Calculated properties

| compound | symmetry | case | method | result | observed |
|---|---|---|---|---|---|
| Cs2PbO2 | P-1 | - | vdW-DF-C09 | calculated min. direct gap 1.818 eV | - |
| CsRb3Pd2H8 | P-4 | at 2 GPa | HSEsol | calculated min. direct gap 4.249 eV | - |
| chalcostibite CuSbS2 | Pnma | -1.2% uniaxial strain along [010] | M06-2X | calculated min. direct gap 4.351 eV | unstrained CuSbS2 (Pnma): smallest direct gap = 1.45 eV (powder, diffuse reflectance) |
| MnCsSb | P4/nmm | - | DD-r2SCANH | calculated min. direct gap 1.466 eV; highest spin moment of any atom 4.236 μ_B | ordered moment = 4.31 μB (for Mn, at 10 K, by neutron diffraction) |
| V2Mg3Se8 | R-3m | - | HSE06 | calculated min. direct gap 1.070 eV | - |
| ordered InSe0.5S0.5 | P-6m2 | -1% isotropic strain within the (0001) plane | rev-vdW-DF2 | calculated min. direct gap 0.584 eV | - |
| Rb2NaP | P63/mmc | - | HSE06 | calculated min. direct gap 0.844 eV; direction-averaged hole mass mh (harmonic mean) 1.052 m₀ | - |
| C5H5BO4 | P21/c | +2.4% (001) biaxial strain, out-of-plane dimension fixed | GW (G0W0@r2SCAN) | calculated min. direct gap 5.488 eV | - |
| LiNbO3-type MnTiO3 | - | - | PBE0 | calculated min. direct gap 3.951 eV; highest spin moment of any atom 4.141 μ_B | ordered moment = 3.9 μB (for Mn, at 2 K, by neutron diffraction) |
| Rb3SbO4 | Imm2 | - | HLE16 | calculated min. direct gap 3.709 eV | - |
| ZrCs2I3Cl3 | Fmm2 | - | DSH | calculated min. direct gap 4.362 eV | - |
| C3H7PO2 | P-1 | at 1 GPa | AK13 | calculated min. direct gap 4.685 eV | - |
| tin(II) selenide | P21/m | uniaxial strain ε = -1% along [100] | HSE06 | calculated min. direct gap 0.968 eV | unstrained SnSe (orthorhombic layered Pmcn, Pnma): smallest direct gap = 1.05 eV (300 K, polarised white-light reflection/transmission) |
| C4H4As8 | P21/c | - | HSE06 | calculated min. direct gap 1.150 eV | - |
| 3R-tungsten disulphide | R3m | +3% shear deformation between [1-100] and [11-20] | MN15 | calculated min. direct gap 3.876 eV | unstrained WS2 (3R, R3m): smallest direct gap = 2.06 eV (77 K, A exciton transition energy, exciton binding not added) |
| AlGa3N3P | Pm | - | r2SCAN | calculated min. direct gap 0.265 eV | - |
| RuTeSe | P2/m | - | HSEsol | calculated min. direct gap 0.856 eV | - |
| ordered ZrSnS2.5Se1.5 | P3m1 | at 2 GPa | r2SCAN+D3(BJ) | calculated min. direct gap 1.536 eV | - |
| tin(IV) sulfide | Fd-3m | at 1 GPa | LDA | calculated min. direct gap 1.118 eV | SnS2 (P-3m1) at ambient pressure: smallest direct gap = 2.88 eV (optical measurement) |
| Ca2Si3O8 | C2/m | -1% isotropic strain within the (001) plane | PBEsol | calculated min. direct gap 4.840 eV | - |
| ordered PbZr0.75Ti0.25O3 | P4/mmm | at 2 GPa | HSE06 | calculated min. direct gap 2.971 eV | - |
| BiAs3Se6 | P21/m | -0.75% isotropic strain within the (001) plane | evGW0@r2SCAN | calculated min. direct gap 1.229 eV | - |
| Mg4ZnTe5 | R3m | - | vdW-DF2 | calculated min. direct gap 1.255 eV | - |
| calcium nitride | P63/mmc | - | TASK | calculated min. direct gap 2.794 eV | Ca3N2 (α, anti-bixbyite, Ia-3): band gap = 1.55 eV |